Simulation summary

Q: What does r²SCAN+rVV10 give for graphite (carbon) in P6_3/mmc ((0001) plane strained biaxially by +2%) (remark: doubtful)?
A: The lowest zone-center optical phonon frequency (negative if imaginary) is -60.46 1/cm.

Q: What does PET-MAD-S 1.6 (machine-learned potential) give for Al3Te4 in Fd-3m?
A: The lowest zone-center optical phonon frequency (negative if imaginary) is 63.58 1/cm.

Q: What does PET-OMat-S+D3(BJ) (machine-learned potential) give for Sn4S7Se in P3m1?
A: The lowest zone-center optical phonon frequency (negative if imaginary) is 18.25 1/cm.

Q: What does DFT-PBE give for a nanosheet of tungsten(IV) sulfide?
A: The lowest zone-center optical phonon frequency (negative if imaginary) is 289.4 1/cm.

In the lab, unstrained LiOH (P4/nmm) shows a refractive index of 1.464.
Q: What does PBEsol+D3(BJ)-ATM give for LiOH in P4/nmm (-2.4% uniaxial strain along [110], other dimensions held)?
A: The lowest zone-center optical phonon frequency (negative if imaginary) is 222.7 1/cm, the average ε_∞ is 2.444 and the static refractive index n(0) averaged over directions is 1.563.

Q: What does SevenNet-0 (machine-learned potential) give for TiBiMn2O6 in R3?
A: The lowest zone-center optical phonon frequency (negative if imaginary) is -174.6 1/cm.

Task: estimate the DFT (r2SCAN) result for ordered Cd0.25Zn0.75S0.75Se0.25 in Cm (+1.6% biaxial strain parallel to (001), zero out-of-plane strain).
Answer: lowest zone-center optical phonon frequency (negative if imaginary) 55.02 1/cm, average ε_∞ 5.644 and static refractive index n(0) averaged over directions 2.376

Task: estimate the PET-OMat-S (machine-learned potential) result for InGa3N3As in Cm.
Answer: lowest zone-center optical phonon frequency (negative if imaginary) 79.94 1/cm

Q: What does PET-OMat-S (machine-learned potential) give for ordered Ge0.25Si0.75 in P3m1 ((10-10) plane strained biaxially by +1%)?
A: The lowest zone-center optical phonon frequency (negative if imaginary) is 93.73 1/cm.

Task: estimate the DFT-PBEsol result for ordered CaSe0.25Te0.75 in P-4m2.
Answer: lowest zone-center optical phonon frequency (negative if imaginary) 24.07 1/cm, average ε_∞ 5.487, static refractive index n(0) averaged over directions 2.342 and signed birefringence (n_ε − n_ω) -0.045

Q: What does DFT-PBEsol give for Rb2CaH4 in I4/mmm ((110) plane strained biaxially by -2%)?
A: The lowest zone-center optical phonon frequency (negative if imaginary) is 56.83 1/cm.

When HfO2 (phase not stated) at ambient pressure is measured, the electronic permittivity is 4 (from refractive index squared) and the refractive index is 1.95 (infrared).
Q: What does DFT (r2SCAN) give for tetragonal hafnium(IV) oxide (at a pressure of 8 GPa)?
A: The lowest zone-center optical phonon frequency (negative if imaginary) is 112.1 1/cm, the average ε_∞ is 4.768, the static refractive index n(0) averaged over directions is 2.183 and the signed birefringence (n_ε − n_ω) is -0.090.

Task: estimate the PBEsol+D3(BJ) result for MgCdHgTe3 in P3m1.
Answer: lowest zone-center optical phonon frequency (negative if imaginary) 20.00 1/cm

Q: What does DFT-PBE give for magnesium silicon arsenide in R-3m ((0001) plane strained biaxially by +2%)?
A: The lowest zone-center optical phonon frequency (negative if imaginary) is 107.7 1/cm.

Q: What does DFT (r2SCAN) give for AgCoAl in I4mm ((001) plane strained biaxially by +4.5%)?
A: The lowest zone-center optical phonon frequency (negative if imaginary) is 132.6 1/cm.

Q: What does DFT-PBE give for Ba2ScTaO6 in P4/mmm?
A: The lowest zone-center optical phonon frequency (negative if imaginary) is -115.4 1/cm.

Task: estimate the PET-OMat-S (machine-learned potential) result for ordered MgS0.4Se0.6 in I-4m2.
Answer: lowest zone-center optical phonon frequency (negative if imaginary) 54.95 1/cm

Task: estimate the DFT (LDA) result for NaCuBr2 in P4/mmm.
Answer: lowest zone-center optical phonon frequency (negative if imaginary) -56.52 1/cm

Q: What does PET-MAD-S 1.6 (machine-learned potential) give for MoTaN2 in P-6m2?
A: The lowest zone-center optical phonon frequency (negative if imaginary) is 112.7 1/cm.

Task: estimate the DFT-PBE result for cubic gallium monoarsenide (under uniaxial strain of -3% in the [111] direction).
Answer: lowest zone-center optical phonon frequency (negative if imaginary) 254.2 1/cm

Task: estimate the DFT-PBEsol result for ZrNbSi2 in Pmmm (at 2.5 GPa).
Answer: lowest zone-center optical phonon frequency (negative if imaginary) 44.58 1/cm

Q: What does MACE-MPA-0 (machine-learned potential) give for Ag2CuSn in Pm?
A: The lowest zone-center optical phonon frequency (negative if imaginary) is 49.16 1/cm.

Task: estimate the SevenNet-l3i5 (machine-learned potential) result for Cd2GaNbO6 in P4/mmm.
Answer: lowest zone-center optical phonon frequency (negative if imaginary) -148.6 1/cm

Measurements on unstrained KTaO3 (Pm-3m) find an electronic permittivity of 4.3 (single crystal, infrared reflectivity). Measurements on unstrained KTaO3 (cubic, Pm-3m) find a refractive index of 2.24 (single crystal, at 623 nm).
Task: estimate the DFT (r2SCAN) result for potassium metatantalate in Pm-3m (under uniaxial strain of -4.5% in the [111] direction).
Answer: lowest zone-center optical phonon frequency (negative if imaginary) 57.10 1/cm, average ε_∞ 4.909, static refractive index n(0) averaged over directions 2.216 and signed birefringence (n_ε − n_ω) -0.048